Benchmark for Ca19Ag8N7 (Fm-3m)

Volume. Experiment gives 23.57 Å³/atom (diffraction). Calculations give 22.3 Å³/atom with r²SCAN.